Q: What does HSE give for tetragonal O₄SrW?
A: The calculated least direct gap is 6.07 eV and the calculated band gap with spin-orbit coupling is 6.03 eV.

Task: estimate the HSE result for AgCrF₄ (P2₁/c).
Answer: calculated least direct gap 4.07 eV, density 4.76 g/cm³ and energy above competing phases 10 meV/atom

Task: estimate the HSE result for Li₂MgO₄Si (Pc).
Answer: calculated least direct gap 7.10 eV

Task: estimate the HSE result for CuBeGaSe3 (Cc).
Answer: calculated least direct gap 2.11 eV, density 5.16 g/cm³ and energy above competing phases 27 meV/atom

Q: What does HSE give for Ga₂MgSe₄ (I4̄)?
A: The calculated least direct gap is 2.91 eV and the calculated band gap with spin-orbit coupling is 2.77 eV.
In experiments on Ga2MgSe4 (I-4), the band gap is 2.96 eV (defect chalcopyrite-like, tetragonal, powder, 300 K, UV-Vis-NIR diffuse reflectance).

Task: estimate the HSE result for orthorhombic Ba₂O₄Si.
Answer: calculated least direct gap 6.42 eV, calculated band gap with spin-orbit coupling 6.42 eV, density 5.43 g/cm³ and energy above competing phases -67 meV/atom
In the lab, Ba2O4Si (Pnma) shows a density of 5.48 g/cm³ (Eu2+-activated phosphor).

Task: estimate the HSE result for SrGa2O(BO3)2 (R-3c).
Answer: calculated least direct gap 5.75 eV, calculated band gap with spin-orbit coupling 5.74 eV, density 3.40 g/cm³ and energy above competing phases 14 meV/atom

Q: What does HSE06+D3 give for Al2SiTe (I-42d)?
A: The calculated least direct gap is 1.51 eV, the calculated band gap with spin-orbit coupling is 1.39 eV, the density is 3.43 g/cm³ and the energy above competing phases is 70 meV/atom.

Task: estimate the HSE06+D3 result for Ba3Ga4O9 (P-1).
Answer: calculated least direct gap 4.82 eV, calculated band gap with spin-orbit coupling 4.76 eV, density 5.32 g/cm³ and energy above competing phases -17 meV/atom

Task: estimate the HSE result for AsGa₃Te₃ (Cm).
Answer: calculated least direct gap 0.40 eV and calculated band gap with spin-orbit coupling 0.31 eV

Q: What does HSE give for PbZr3O7 (P21/m)?
A: The calculated least direct gap is 4.57 eV and the calculated band gap with spin-orbit coupling is 3.97 eV.

Task: estimate the HSE result for BaSi4O9 (P321).
Answer: calculated least direct gap 6.45 eV